DFT results

compound & space group & case & theory & remark & result & measured \\
\hline
Pb$_3$O$_4$ & No. 55 & vanadium replacing Pb (site 1 of 2), 1/12 substitution & r²SCAN0 & doubtful: the run may have ended in a false, metastable or unconverged electronic or spin state & calculated maximum bandgap in the neighbourhood of the Fermi energy 0.711 eV; calculated energy of the lowest unoccupied state relative to the highest occupied state 0.000 eV; net spin magnetic moment per cell 0.000 μ_B; largest atomic spin magnetic moment 0.000 μ_B & undoped Pb3O4 (red lead, P42/mbc): band gap 2.14 eV \\
Cs2RbGaF6 & Fm-3m & - & DSH & - & calculated maximum bandgap in the neighbourhood of the Fermi energy 12.31 eV; calculated energy of the lowest unoccupied state relative to the highest occupied state 12.31 eV & - \\
Al6NP4As & Pm & - & HSE & - & calculated maximum bandgap in the neighbourhood of the Fermi energy 0.921 eV; calculated energy of the lowest unoccupied state relative to the highest occupied state 0.921 eV & - \\
SrPdPt$_2$O$_6$ & No. 65 & Cu$_\text{i}^{0}$ center, supercell of 30 atoms & HSE & - & calculated maximum bandgap in the neighbourhood of the Fermi energy 0.704 eV; calculated energy of the lowest unoccupied state relative to the highest occupied state 0.000 eV & - \\
H$_4$CdCN$_2$OCl$_2$ & No. 2 & - & HSE06+D3(BJ) & - & calculated maximum bandgap in the neighbourhood of the Fermi energy 4.945 eV; calculated energy of the lowest unoccupied state relative to the highest occupied state 4.945 eV & - \\
Ba4PbSeI2 & P2/m & - & HSE & - & calculated maximum bandgap in the neighbourhood of the Fermi energy 0.234 eV; calculated energy of the lowest unoccupied state relative to the highest occupied state 0.234 eV & - \\
Cd3Zn3S2Se4 & Pm & - & HSE & doubtful: the k-mesh, or the interpolation on it, may be too coarse & calculated maximum bandgap in the neighbourhood of the Fermi energy 1.756 eV & - \\
PbSnO$_3$ & No. 148 & Bi$_\text{Sn}$ center, 1/8 substitution & HSE & - & calculated maximum bandgap in the neighbourhood of the Fermi energy 1.615 eV; calculated energy of the lowest unoccupied state relative to the highest occupied state 1.098 eV; net spin magnetic moment per cell 1 μ_B; largest atomic spin magnetic moment 0.165 μ_B & undoped PbSnO3 (Fd-3m): band gap 2.8 eV (powder, UV-vis diffuse reflectance) \\
B3 TiC & - & - & HSEsol & - & calculated maximum bandgap in the neighbourhood of the Fermi energy 1.100 eV; calculated energy of the lowest unoccupied state relative to the highest occupied state 1.100 eV & - \\
Sr$_2$AlNbO$_6$ & No. 87 & V$_\text{O}^{0}$ center (site 1 of 2), supercell of 40 atoms & HISS+SOC & - & calculated maximum bandgap in the neighbourhood of the Fermi energy 3.803 eV; calculated energy of the lowest unoccupied state relative to the highest occupied state 1.481 eV & - \\
ScBi3S6 & P21/m & neutral Bi vacancy (site 1 of 3), 40-atom cell & revTPSS & - & calculated maximum bandgap in the neighbourhood of the Fermi energy 0.998 eV; calculated energy of the lowest unoccupied state relative to the highest occupied state 0.000 eV & - \\
MgCd5S6 & R3 & Sb substituting for S (site 4 of 4), 16.7% Sb & DD-PBE0 & - & calculated maximum bandgap in the neighbourhood of the Fermi energy 0.877 eV; calculated energy of the lowest unoccupied state relative to the highest occupied state 0.000 eV; net spin magnetic moment per cell 0.998 μ_B; largest atomic spin magnetic moment 0.410 μ_B & - \\
Ag$_2$S$_2$O$_7$ & No. 2 & - & HSE & - & calculated maximum bandgap in the neighbourhood of the Fermi energy 4.146 eV; calculated energy of the lowest unoccupied state relative to the highest occupied state 4.146 eV & - \\
CsKO & No. 12 & V$_\text{K}^{0}$ center, supercell of 36 atoms & PBE0 & - & calculated maximum bandgap in the neighbourhood of the Fermi energy 1.302 eV; calculated energy of the lowest unoccupied state relative to the highest occupied state 1.008 eV; net spin magnetic moment per cell 1 μ_B; largest atomic spin magnetic moment 0.403 μ_B & - \\
Be$_2$Zn$_3$S$_3$Se$_2$ & No. 160 & - & MGGAC & - & calculated maximum bandgap in the neighbourhood of the Fermi energy 3.190 eV; calculated energy of the lowest unoccupied state relative to the highest occupied state 3.190 eV & - \\
Zn$_2$VO$_4$ & No. 74 & - & N12 & doubtful & calculated maximum bandgap in the neighbourhood of the Fermi energy 0.648 eV & - \\
Sc$_2$SiO$_5$ & No. 141 & V$_\text{Si}^{0}$ center, supercell of 32 atoms & GGA-PBEsol & - & calculated maximum bandgap in the neighbourhood of the Fermi energy 2.135 eV; calculated energy of the lowest unoccupied state relative to the highest occupied state 0.426 eV & - \\
Cu2HgGeS3Se & Cm & Te substituting for Se, 1 in 4 & HSE & - & calculated maximum bandgap in the neighbourhood of the Fermi energy 0.977 eV; calculated energy of the lowest unoccupied state relative to the highest occupied state 0.977 eV & - \\
TlSnCl$_3$ & No. 148 & - & rVV10 & - & calculated maximum bandgap in the neighbourhood of the Fermi energy 3.042 eV; calculated energy of the lowest unoccupied state relative to the highest occupied state 3.042 eV & - \\
MgC$_2$ & No. 136 & Ti$_\text{Mg}$ center, 1/16 substitution & GGA-PBEsol & - & calculated maximum bandgap in the neighbourhood of the Fermi energy 1.530 eV; calculated energy of the lowest unoccupied state relative to the highest occupied state 0.000 eV & - \\
MgCu2SiSSe3 & Cm & Te substituting for S, 1 in 4 & r²SCANh & - & calculated maximum bandgap in the neighbourhood of the Fermi energy 1.871 eV; calculated energy of the lowest unoccupied state relative to the highest occupied state 1.871 eV & - \\
Mg$_2$ZnWO$_6$ & No. 146 & Ag$_\text{Mg}$ center (site 2 of 2), 1/8 substitution & GGA-PBEsol & - & calculated maximum bandgap in the neighbourhood of the Fermi energy 2.079 eV; calculated energy of the lowest unoccupied state relative to the highest occupied state 0.000 eV & - \\
Cs$_3$Li$_3$As$_2$ & No. 166 & - & r²SCAN & - & calculated maximum bandgap in the neighbourhood of the Fermi energy 1.517 eV; calculated energy of the lowest unoccupied state relative to the highest occupied state 1.517 eV & - \\
MgZn$_3$Se$_4$ & No. 215 & V$_\text{Zn}^{0}$ center, supercell of 32 atoms & DFT-LDA & doubtful: the moment doesn't fit the electron count, so bands are partly filled on this k-mesh & calculated maximum bandgap in the neighbourhood of the Fermi energy 1.498 eV; calculated energy of the lowest unoccupied state relative to the highest occupied state 0.000 eV & - \\